Calculated properties

lanthanum fluoroselenide (LaSeF) (P63/mmc)
functional: r2SCAN+D4
mean atomic volume: 21.1 A^3/atom

YRh3B2 (P6/mmm)
functional: GGA-PBE
density: 8.75 g/cm³
energy relative to competing phases: -5 meV atom⁻¹
cohesive energy per atom: 6.36 eV/atom
density of states at the Fermi level: 0.38 per eV per atom

Mn3Cu3As2N (P-62m)
functional: r²SCAN
density: 6.88 g/cm³
cohesive energy per atom: 3.59 eV/atom
density of states at the Fermi level: 0.21 per eV per atom

Ac5SbSe4 (C2/m)
functional: r2SCAN+rVV10
density: 8.01 g/cm³
energy relative to competing phases: 4 meV atom⁻¹
cohesive energy per atom: 5.31 eV/atom
density of states at the Fermi level: 0.51 per eV per atom

NaLuHf2O4F4 (I-42m)
functional: DD-r2SCANH with spin-orbit coupling
difference between the lowest direct and fundamental band gaps (E_dir − E_g) in DD-r2SCANH: 0.25 eV

RbScF4 (Cmcm)
functional: r2SCAN+rVV10
compression modulus: 28 GPa

A15 triniobium aluminide
functional: GGA-PBE
mean atomic volume: 17.5 A^3/atom

Sr2CaRuO6 (Fm-3m)
functional: GGA-PBE
heat of formation: -2.13 eV/atom

Tl2FeCl5 (P4/mmm)
functional: r2SCAN+U+rVV10
density: 4.74 g/cm³

U3Ir2Si4 (P-62m)
functional: r²SCAN
net magnetic moment μ: 0.00 μB/atom

Mg3BN3 (P63/m)
functional: r²SCAN
mean atomic volume: 10.1 A^3/atom
expt.: Mg3BN3 (P63/mmc): volume 12.46 Å³/atom (diffraction)

KLaTe2 (R-3m)
functional: r2SCAN+rVV10
net magnetic moment μ: 0.00 μB/atom

AgHgBr3 (Cc)
functional: r²SCAN
mean atomic volume: 31.7 A^3/atom

PtBrCl (P-1)
functional: r2SCAN+rVV10
density: 7.16 g/cm³
cohesive energy per atom: 3.39 eV/atom

BaLa2Cr2TiO9 (Cmmm)
functional: PBEsol+DMFT at 600 K, paramagnetic
maximum instantaneous local moment along a single axis (DMFT): 3.02 μ_B
maximum single-axis long-lived local moment of the paramagnetic phase from DMFT: 2.9 μ_B

Y2In3N5 (Cmcm)
functional: r²SCAN
heat of formation: -0.74 eV/atom